trigonal Hg9Te5 (space group P3m1)
functional: DFT-r2SCAN
mean atomic volume: 33.5 A^3/atom

BaHfTe3 (space group P63/mmc)
functional: HSEsol
mean atomic volume: 33.7 A^3/atom

K2NiF4-type SrLaCoO4 (space group I4mm)
functional: DFT-r2SCAN
mean atomic volume: 12.7 A^3/atom

MoReSi4 (space group P4/mmm)
functional: DFT-r2SCAN
mean atomic volume: 13.2 A^3/atom

tetragonal SrTa2O6 (strontium metatantalate) (space group P4/mmm)
functional: DFT-r2SCAN
mean atomic volume: 13.7 A^3/atom
expt.: SrTa2O6 (Pnma): volume = 13.12 Å³/atom (diffraction)

monoclinic Lu2Hf4O11 (space group Cm)
functional: DFT-HSE06
mean atomic volume: 11.8 A^3/atom

cubic NaTl2CeI6 (space group Fm-3m)
functional: r²SCAN+U
mean atomic volume: 46.3 A^3/atom

monoclinic AcGeN (space group C2/m)
functional: r²SCAN+rVV10
mean atomic volume: 21.5 A^3/atom